DFT results

r2SCAN gives RbGa4O(OH)3F8 in Cm a bulk elastic modulus of 67 GPa. HSE06+D3 predicts that In₇Bi₃TlSbS₁₈ in Pm has a computed minimum direct band gap of 0.77 eV and a formation energy ΔE_cp relative to the most competing phases of 42 meV/atom. r2SCAN+U gives Ti7V8SiO28 in P1 (remark: the magnetic order is undecided) a maximum atomic magnetic moment μ_max of 1.57 μB, a μ_0M_s of 0.00 T and an E(lowest non-FM order) − E(FM) of -2 meV per magnetic atom. HSE06, as a correction to r2SCAN+rVV10 predicts that the SnZnS₂Cl₂(0001) surface in P-3m1 has a HSE06 E_vac − E_VBM at the most stable surface of 7.27 eV and an E_vac − E_C (HSE06) of 4.81 eV. r2SCAN gives LuAlO3 in Ia-3 a shear modulus of 94 GPa and an E of 241 GPa. r2SCAN gives the Ti₂Rb₂O₅(111) surface in C2/m a surface energy σ of 0.5 J m⁻². PBEsol predicts that B1 TiC has a shear modulus of 190 GPa and an E of 461 GPa. Measurements on TiC (Fm-3m) find a shear modulus of 186 GPa (face centered cubic) and a Young's modulus of 473 GPa (nanoindentation). r2SCAN gives SnInNi in F-43m a heat of formation of -0.2 eV atom⁻¹. r2SCAN predicts that La3NdO6 in Ia-3 has a bulk elastic modulus of 121 GPa. r2SCAN+U gives the WAlO₄(101) surface in P-42₁m a surface energy σ of 1.4 J m⁻². r2SCAN gives Bi₂Gd₅Ba₂Te₅ in I4/mmm a density of 7.30 g/cm³, a formation energy ΔE_cp relative to the most competing phases of 82 meV/atom, a cohesive energy of the solid of 4.39 eV atom⁻¹ and a N(E_F) of 0.45 per eV per atom. RPBE predicts that the PrLi₂Ge₂(001) surface in I4/mmm (remark: on (001), next to Ge, Li and Pr) has an activation barrier E_a for dissociating gaseous N₂ on the surface, calculated with the RPBE functional of 1.26 eV, a dissociation barrier of adsorbed N₂ (RPBE) of 1.61 eV, a transition-state energy E_TS for dissociative adsorption of N₂ with the RPBE functional of 1.26 eV and a DFT-RPBE energy of side-by-side N₂ dissociation products of -0.51 eV.